Calculated properties

HSE06 gives dilithium oxide (Pnma) (under an applied pressure of 16 GPa) a mean electron mass of 0.93 electron masses. PBEsol+SOC predicts that MgNa₂SnSe₄ (I4̄) has an energy of formation of -0.86 eV per atom. HSE06+D3 gives C₆H₄N₂O₄ (P2₁/c) a lattice constant b of 5.421 Å, a density of 1.681 g/cm³, a mean distance to the nearest neighbour of 1.171 Å, a shortest distance from O to its first shell of neighbours of 1.221 Å and a longest distance from O to its first shell of neighbours of 1.224 Å. Measurements on it find b = 5.47 Å (X-ray diffraction, on the paper's own axes). SevenNet-l3i5 (machine-learned potential) predicts that CaCrIrGe₂ (I4̄m2) has a volume of 18.4 Å³ per atom.